Computed values

At the GGA-PBEsol level, Al4AsSb3 (Amm2) shows a lowest zone-center optical phonon frequency (negative if imaginary) of 46.80 1/cm, an isotropic average of the lattice thermal conductivity tensor at 300 K of 29.51 W/mK and an isotopically pure lattice thermal conductivity κ_pure at 300 K, averaged over x, y and z of 30.01 W/mK.
At the PBEsol+D3(BJ) level, Au2P2TeSe3 (No. 1) (remark: doubtful: it includes the strain energy of another functional's geometry) shows a heat of formation of 0.1 eV atom⁻¹.
At the HSE06+D3(BJ) level, C6Br4O6Ru2 (No. 12) (at 0.5 GPa) shows a calculated direct band gap of 3.558 eV.
According to WC, GaB4P4Sb (No. 82) has a calculated VBM–CBM gap of 1.0 eV.
At the HSEsol level, InZnRhO4 (No. 74) shows an electron effective mass m* of 0.49 m_0.
At the PET-OMat-S (machine-learned potential) level, Si2GeSn (No. 156) (-1% biaxial strain in the (10-10) plane) shows a cell volume per atom of 24 A^3/atom.
According to GGA-PBEsol, InBPAs (No. 25) has a cell volume per atom of 19 A^3/atom.
According to SevenNet-0 (machine-learned potential), Ta4AlW5 (P4/mmm) (+1% biaxial strain in the (001) plane) has a lowest zone-center optical phonon frequency (negative if imaginary) of 40.62 1/cm.
According to r²SCAN, CuIn2 (Fm-3m) has a crystallographic density D_x of 7.811 g/cc, an average nearest-neighbor distance of 2.725 Å, a cell parameter a of 6.294 Å and a mean Cu-site bond distance (CN = 8) of 2.725 Å.
At the GGA-PBEsol level, Na2Hg2TeSe (No. 12) shows a cell volume per atom of 29 A^3/atom.
According to LDA, ScIn2YN4 (No. 160) has a harmonic mean of the directional hole effective masses of 0.413 m_0.
According to r²SCAN+D3(BJ)+SOC, TiSn3S6Te2 (P3m1) has a heat of formation of -0.7 eV atom⁻¹.
At the GGA-PBEsol level, Si5C (No. 156) (at 2 GPa) (remark: without LO-TO splitting) shows a maximum zone-center phonon frequency (no LO-TO splitting) of 726 1/cm.
At the GGA-PBEsol level, Ga2AlNP2 (No. 119) shows a harmonic mean of the directional hole effective masses of 0.258 m_0, a Hill shear modulus of 56.28 GPa, an E_VRH of 143.5 GPa, a c11 of 196.3 GPa and a c12 of 43.42 GPa.
According to r²SCAN+SOC, YAl2GaN4 (Pm) has a harmonic mean of the directional hole effective masses of 2.312 m_0.
At the HSE06 level, CdZn3S4 (No. 38) shows a calculated VBM–CBM gap of 2.8 eV. Experiment gives Cd0.25Zn0.75S (alloy, P63mc) a band gap of 3.2 eV (film, optical absorption).